ReWO₆, isolated sheet by r2SCAN -> formation enthalpy -1.85 eV atom⁻¹
Na2AlBSe4 (I-4) by vdW-DF2 -> formation enthalpy -0.93 eV atom⁻¹
Cu₃Pd₄Ta₂ (#12) by PBEsol -> average of the 12 shortest interatomic distances from the Cu site 2.701 angstrom
W₂ZnMgO₈ (#3) by PBEsol -> theoretical E_g^dir 3.131 eV
Al₂Mo₅ (#166) by EAM (force field) -> bulk elastic modulus 162 GPa
NiLa₂Se₄ (#69) by HSE06 -> net magnetization 0.00 μ_B/atom
CuErO₃ (#167) by PBEsol (remark: not the ground state) -> near-Fermi-level density of states (DOS, window half-width ≈ 0.2 eV) 0.613 states/eV per atom, degree of spin polarisation around E_F -60.84 %, largest single-site spin moment (m_max) 2.822 μB
tetragonal perovskite monostrontium ruthenate (#140) by r2SCAN -> near-Fermi-level density of states (DOS, window half-width ≈ 0.2 eV) 0.250 states/eV per atom, degree of spin polarisation around E_F -85.83 %, largest single-site spin moment (m_max) 1.431 μB [experiment: SrRuO3 (perovskite, Pnma): ordered moment = 1.4 μB (for Ru, neutron diffraction)]
Pt4CuAl3 (Pmmm), at 1.5 GPa by PBEsol -> near-Fermi-level density of states (DOS, window half-width ≈ 0.2 eV) 0.256 states/eV per atom
MgTe (magnesium telluride) (#216), external pressure of 1.5 GPa by GLLB-SC -> conduction-band effective mass 0.38 m₀
Zn₂LiSbSe₄ (#121) by r2SCAN -> theoretical electronic band gap 1.03 eV
Sn₃O₄ (tritin tetraoxide) (#14), uniaxial strain ∥ [001]: -0.75% by r2SCAN+rVV10 -> conduction-band effective mass 0.52 m₀
BaInGaO4 (Imma) by HSE06 -> volume 14.6 Å3/atom
CaCu3O4 (Cmmm), -1.5% uniaxial strain along [010] by optB88-vdW -> net magnetization 0.06 μ_B/atom
Os₃Ge (#221), keeping the Fe₃Ge lattice by LDA -> near-Fermi-level density of states (DOS, window half-width ≈ 0.2 eV) 1.283 states/eV per atom, ⟨v_F⟩ 3.746 10⁵ m/s
GdCuSTe (R-3m) by HSE06 -> net magnetization 1.75 μ_B/atom
Hf2GaC (R3m), at 6 GPa by SCAN+rVV10 -> ⟨v_F⟩ 6.305 10⁵ m/s
PbCa₂I₆ (#162) by vdW-DF3-opt2 -> formation enthalpy -1.64 eV atom⁻¹
Zn₄CuIr₃La₂ (#115) by optPBE-vdW -> formation enthalpy -0.46 eV atom⁻¹
ScNbO₄ (scandium orthoniobate) (#65), uniaxial strain ∥ [100]: -0.8% by LDA -> volume 11.4 Å3/atom
LuAsO₃ (#160) by HSE06 -> theoretical electronic band gap 5.59 eV
SbPSe (P4/nmm) by PBEsol -> ρ_calc 5.947 g/cc, mean nearest-neighbour distance 2.758 angstrom, cell length a 3.624 angstrom, lattice parameter c 9.850 angstrom, average of the 9 shortest interatomic distances from the Sb site 3.003 angstrom
AlCdCuTe₃ (#8) by r2SCAN -> Debye temperature Θ_D from the average sound velocity 212.2 K
Sc2Si4O11 (P-1), -0.8% uniaxial strain along [100] by r2SCAN+D3(BJ) (remark: doubtful) -> harmonic average of the effective mass of holes over crystal directions 5.594 m₀
Ti2V2Cu3 (P3m1) by PBEsol -> volume 13.1 Å3/atom
MoO₃ (molybdic anhydride) (#63), under biaxial strain of -0.8% in the (100) plane by r2SCAN+rVV10 -> maximum first-shell bond length around oxygen 1.927 angstrom, out-of-plane strain ε_⊥ for the (100) orientation 0.128 %
Ga₂HgPtBa (#119) by PET-OMat-S (machine-learned potential) -> bulk elastic modulus 49 GPa
CoZn6Pd (P4/mmm), at 15 GPa by PET-MAD-S 1.6 (machine-learned potential) -> volume 11.9 Å3/atom
Pt₃Ti (#59) by PBEsol -> formation enthalpy -0.85 eV atom⁻¹
HfS3 (Cmcm), -1% biaxial strain in the (010) plane by HSE06+D3 -> theoretical E_g^dir 1.748 eV, energy relative to the unstrained structure 2.271 meV atom⁻¹, average in-plane stress (σ_xx + σ_yy)/2 (tensile > 0) -1.616 GPa [experiment: HfS3 (monoclinic ZrSe3-type, P21/m): smallest direct gap = 2.3 eV (nanostructure, UV-vis-NIR absorption)]
Be₅Cd₃Se₄Te₄ (#160) by PET-OMat-S (machine-learned potential) -> bulk elastic modulus 48 GPa
GaKC₂O₆ (#148) by PBEsol -> onset energy of strong light absorption (abs. coeff. 10/μm) 4.871 eV, reflectance at 589 nm 7.686 %, 589 nm refractive index 1.767, Im(ñ) at 589 nm 0.000, 193 nm refractive index 2.156, Im(ñ) at 193 nm 0.552